Simulation summary

Calculations on InGa6Sb7 (space group P1) with DFT (r2SCAN) yield a calculated widest gap near the Fermi level of 0.276 eV and a calculated gap between filled and empty levels of 0.276 eV.
Calculations on Mg incorporated on the Li sublattice (MgLi) (site 2 of 2) in Li2CaPbCl6 (space group R3) (substituted fraction x = 1/8) with DFT (r2SCAN) yield a calculated widest gap near the Fermi level of 3.565 eV and a calculated gap between filled and empty levels of 0.983 eV.
With HSE06@PBE, we obtain for Nb incorporated on the Ta sublattice (NbTa) in Ta2O5 (space group Cmmm) (substituted fraction x = 1/8) a calculated widest gap near the Fermi level of 3.893 eV and a calculated gap between filled and empty levels of 3.893 eV. Experiment gives undoped Ta2O5 (phase not stated) a band gap of 3.9 eV.
With DFT (r2SCAN), we obtain for Ca substituting for Ga in wurtzite GaAs (space group P63mc) (1 in 18) a calculated widest gap near the Fermi level of 0.763 eV and a calculated gap between filled and empty levels of 0.000 eV. In the lab, undoped GaAs (F-43m) shows a band gap of 1.42 eV (300 K, bulk).
With hybrid DFT (HSE06), we obtain for Ga4Al3As7 (space group C2) a calculated widest gap near the Fermi level of 2.003 eV and a calculated gap between filled and empty levels of 2.003 eV.
With hybrid DFT (HSE06), we obtain for Cr incorporated on the Ag sublattice (CrAg) in chalcopyrite AgInS2 (space group I-42d) (substituted fraction x = 1/8) a calculated widest gap near the Fermi level of 0.520 eV, a calculated gap between filled and empty levels of 0.230 eV, a net spin moment of the cell of 5 μB and a largest spin moment on one atom of 4.112 μB. In experiments on undoped AgInS2 (chalcopyrite, I-42d), the band gap is 1.87 eV (300 K).
With hybrid DFT (HSE06), we obtain for a neutral Sn monovacancy (VSn) (site 2 of 3) in Sn3GeO5 (space group P2_1) (36-atom host supercell) a calculated widest gap near the Fermi level of 2.195 eV and a calculated gap between filled and empty levels of 2.195 eV.
Calculations on I incorporated on the S sublattice (IS) (site 2 of 2) in 4H-SnS2 (space group P6_3mc) (substituted fraction x = 1/16) with r2SCAN+D3(BJ) yield a calculated widest gap near the Fermi level of 1.422 eV and a calculated gap between filled and empty levels of 0.000 eV. When undoped SnS2 (4-layer polytype, P63mc) is measured, the band gap is 2.22 eV (optical absorption).
Calculations on Co incorporated on the Bi sublattice (CoBi) in rhombohedral Ba2BiTaO6 (substituted fraction x = 1/4) with hybrid DFT (HSE06) (remark: doubtful: the moment doesn't fit the electron count, so bands are partly filled on this k-mesh) yield a calculated widest gap near the Fermi level of 3.021 eV, a calculated gap between filled and empty levels of 0.000 eV, a net spin moment of the cell of 3.25 μB and a largest spin moment on one atom of 2.757 μB. Experimentally, Ba2BiTaO6 (R-3) has a band gap of 3.2 eV (film, 40 nm, optical absorption).
Calculations on P substituting for O (next to 1 Ca, 1 O and 2 Zr) in CaZr2TeO8 (space group Cmmm) (6.25% P) with DFT (PBEsol) (remark: doubtful) yield a calculated widest gap near the Fermi level of 0.642 eV.
With hybrid DFT (HSE06), we obtain for Ga2Al5As7 (space group Imm2) a calculated widest gap near the Fermi level of 2.010 eV and a calculated gap between filled and empty levels of 2.010 eV.
Calculations on As incorporated on the Se sublattice (AsSe) in K2SnSeTe (space group P-1) (substituted fraction x = 1/6) with DFT (PBEsol) yield a calculated widest gap near the Fermi level of 0.763 eV and a calculated gap between filled and empty levels of 0.000 eV.
Calculations on CsC2O2 (space group C2/m) with DFT-LDA yield a calculated widest gap near the Fermi level of 2.594 eV and a calculated gap between filled and empty levels of 2.594 eV.
With DD-RSH-CAM, we obtain for Nb substituting for Te in Fr4TeO5 (space group I4) (1 in 4) (remark: doubtful: the cell's symmetry or starting geometry may have kept it from a lower structure) a calculated widest gap near the Fermi level of 2.399 eV, a calculated gap between filled and empty levels of 2.399 eV and a largest spin moment on one atom of 0.322 μB.
With HSE03, we obtain for Tl2ZrSe3 (space group P2_1/m) a calculated widest gap near the Fermi level of 0.947 eV and a calculated gap between filled and empty levels of 0.947 eV.
With GFN1-xTB (tight binding), we obtain for Bi substituting for Si (site 6 of 7) in SiGe (space group P1) (1 in 14) a calculated widest gap near the Fermi level of 0.243 eV and a calculated gap between filled and empty levels of 0.000 eV. In experiments on Si0.5Ge0.5 (alloy, amorphous), the optical gap is 1.43 eV (film, hydrogenated a-Si,Ge:H, about 50 at.% Ge, magnetron sputtered, Tauc plot).